DFT results

Formula & Symmetry & Theory & Result & experiment \\
\hline
Li3NpSb2Se6 & C2/m & HSE06 & calculated smallest direct gap 2.03 eV & - \\
NH$_4$Li(H$_2$PO$_4$)$_2$ & P2$_1$/c & HSE06 & calculated smallest direct gap 7.60 eV; calculated fundamental gap including spin–orbit effects 7.55 eV & - \\
In$_2$PoSe$_2$ & I4$_1$md & HSE06 & calculated smallest direct gap 1.81 eV; calculated fundamental gap including spin–orbit effects 1.40 eV; calculated E$_g$^dir (with SOC) 1.42 eV & - \\
LiLaS$_2$ & P2$_1$/c & HSE06 & calculated smallest direct gap 3.27 eV; calculated fundamental gap including spin–orbit effects 2.80 eV & - \\
MgMnV(PO$_4$)$_2$F$_2$ & P1 & r2SCAN+U & calculated smallest direct gap 0.58 eV & - \\
LiTaRuSi & F-43m & HSE06 & calculated smallest direct gap 2.25 eV; calculated fundamental gap including spin–orbit effects 1.13 eV; calculated E$_g$^dir (with SOC) 2.05 eV & - \\
Ba3Y4O9 & R32 & GW (G₀W₀@r2SCAN) & calculated smallest direct gap 5.23 eV; QP renormalization factor Z$_{VBM}$ 0.76; spectral weight of the quasiparticle peak at the CBM 0.84; calculated fundamental gap including spin–orbit effects 5.23 eV; calculated E$_g$^dir (with SOC) 5.23 eV & Ba3Y4O9 (R3): band gap 5.59 eV (powder, diffuse reflectance) \\
RbKSe$_3$ & Cmc2$_1$ & HSE06 & calculated smallest direct gap 1.72 eV; calculated fundamental gap including spin–orbit effects 1.60 eV & - \\
Cs3Cr2H9 & P63/mmc & r²SCAN & calculated smallest direct gap 3.31 eV & - \\
RbAg2AsS4 & I-42m & r2SCAN+rVV10 & calculated smallest direct gap 1.32 eV & - \\
Ba$_2$Fe$_2$Ti$_4$O$_{13}$ & C2/m & HSE06 & calculated smallest direct gap 3.85 eV & - \\
Hg$_3$(SeO$_4$)(TeO$_3$)$_2$ & P2$_1$ & HSE06 & calculated smallest direct gap 3.65 eV; calculated fundamental gap including spin–orbit effects 3.61 eV; calculated E$_g$^dir (with SOC) 3.63 eV & - \\
C12H13F3N2O4 & P21 & HSE06 & calculated smallest direct gap 5.38 eV; calculated fundamental gap including spin–orbit effects 5.38 eV & - \\
TlSrF5 & C2/c & HSE06 & calculated smallest direct gap 5.29 eV; calculated fundamental gap including spin–orbit effects 5.13 eV; calculated E$_g$^dir (with SOC) 5.26 eV & - \\
Mn2ThO6 & C2/m & HSE06 & calculated smallest direct gap 2.22 eV; calculated fundamental gap including spin–orbit effects 2.15 eV & - \\
FrNaHgF6 & P312 & HSE06 & calculated smallest direct gap 2.56 eV; calculated fundamental gap including spin–orbit effects 2.44 eV & - \\
Rb2PdS2 & Immm & r2SCAN+rVV10 & calculated smallest direct gap 1.83 eV & - \\
C$_4$H$_6$F$_4$Li$_2$N$_2$O$_{11}$S$_4$ & P-1 & HSE06 & calculated smallest direct gap 5.30 eV; calculated fundamental gap including spin–orbit effects 5.30 eV & - \\
wurtzite aluminium phosphide & - & GW (G₀W₀@r2SCAN) & calculated smallest direct gap 3.59 eV; QP renormalization factor Z$_{VBM}$ 0.77; spectral weight of the quasiparticle peak at the CBM 0.80 & AlP (zincblende, F-43m): smallest direct gap 3.62 eV (300 K, excitonic gap, photoluminescence) \\
NaIn2NpCl6 & C2/m & HSE06 & calculated smallest direct gap 2.99 eV & - \\
Mn$_4$O$_7$F & Pc & HSE06 & calculated smallest direct gap 0.26 eV & - \\
Rb$_3$Sc$_3$TiSe$_8$ & R-3m & r2SCAN+rVV10 & calculated smallest direct gap 0.86 eV & - \\
Fr$_2$Te$_5$ & C2/m & HSE06 & calculated smallest direct gap 1.27 eV; calculated fundamental gap including spin–orbit effects 1.02 eV; calculated E$_g$^dir (with SOC) 1.17 eV & - \\
Rb$_2$Ag$_2$VTe$_4$ & C222 & HSE06 & calculated smallest direct gap 0.86 eV & - \\